Compound  Space group  Case  Method  Remark  Atomic volume [Å^3/atom]  experimental value
CN3V2W2  #65  -  DFT (r2SCAN)  -  9.6  -
Cd5Hg2S7  #119  -  hybrid DFT (HSE06)  -  25.6  -
AgBiTe2  R3m  -  PET-OMAD-S (machine-learned potential)  -  36.4  AgBiTe2 (P-3m1): volume = 29.89 Å³/atom (diffraction)
AgGdOSe  #129  +3% equibiaxial strain in (001)  DFT (r2SCAN)  -  19.1  -
In3AlAs4  Pm  P1 order with 42% unlike pairs  MACE-MPA-0 (machine-learned potential)  -  28.0  -
ordered In0.25Al0.75Sb0.625As0.375  #156  -  PET-OMAD-S (machine-learned potential)  -  28.0  -
ordered Mg0.25Hg0.75S  #160  -  DFT (PBEsol)  -  24.7  -
ordered InTe0.25Se0.25S0.5  #1  Cm chemical order, 50% hetero-pairs  MACE-MPA-0+D3(BJ) (machine-learned potential)  -  29.6  -
UAsS  I4/mmm  -  MACE-MPA-0 (machine-learned potential)  -  20.2  UAsS (P4/nmm): volume = 20.18 Å³/atom (diffraction)
CrO6RhTl  #149  -  DFT (PBEsol)  -  11.5  -
C10H10O2S2  #15  +0.75% equibiaxial strain in (010)  r2SCAN+rVV10  -  10.2  unstrained C10H10O2S2 (C2/c): volume = 10.54 Å³/atom (153 K, diffraction)
TaTi3V6W2  R-3m  R-3m order with 38% unlike pairs  SevenNet-l3i5 (machine-learned potential)  -  15.6  -
Au6Pd2Ru  #71  -  PET-OMat-S (machine-learned potential)  -  16.9  -
SbSe3Sm4  #139  -  DFT (r2SCAN)  -  30.0  -
CoPdPt2  #123  -  MACE-MPA-0 (machine-learned potential)  -  14.5  -
TaTe2  #160  at p = 6 GPa  r2SCAN+rVV10  -  24.4  TaTe2 (C2/m) at ambient pressure: volume = 26.32 Å³/atom (diffraction)
orthorhombic perovskite KNbO3  -  -  PET-OMAD-S+D3(BJ) (machine-learned potential)  -  12.6  volume = 12.94 Å³/atom (diffraction)
C2N4O4S3  #15  -  rVV10  -  14.8  volume = 15.61 Å³/atom (293 K, diffraction)
In8Pb2AsP3  Pm  -  DFT (r2SCAN)  -  25.1  -
CdMg3S3Se3Zn2  #8  -  DFT (PBEsol)  -  23.4  -
AlTe6Ti3  #148  -  DFT (r2SCAN)  -  25.7  -
HI3Si  #173  at p = 2 GPa  PET-OMat-S+D3(BJ) (machine-learned potential)  -  30.1  -
CuGa4Ru3  #166  -  DFT (r2SCAN)  -  13.4  -
FeS  #187  -  MS-PBEl  not the ground state; doubtful  15.2  FeS (P-62c): volume = 15.10 Å³/atom (diffraction)
ordered Ga0.625Al0.375Te0.375Se0.625  #156  -  r2SCAN+D3(BJ)  -  26.9  -
ordered W0.5Mo0.5Pd2  #123  -  DFT (PBEsol)  -  14.7  -
CO2  #167  -  PET-OMAD-S+D3(BJ) (machine-learned potential)  -  14.8  CO2 (Pa-3): volume = 14.82 Å³/atom (150 K, diffraction)
P4ScZr  #191  -  hybrid DFT (HSE06)  -  16.3  -
Hf4ZrN4  I4/m  -1% biaxial strain in the (001) plane  PET-MAD-S 1.6 (machine-learned potential)  -  12.8  -
AlBa3GeSn2  #44  -1.5% [100] uniaxial strain  HISS  -  34.5  -
chalcopyrite-type CuN2P  -  -  PET-OMat-S (machine-learned potential)  -  9.8  -
AgCoMo2  #25  -  EAM (force field)  -  15.9  -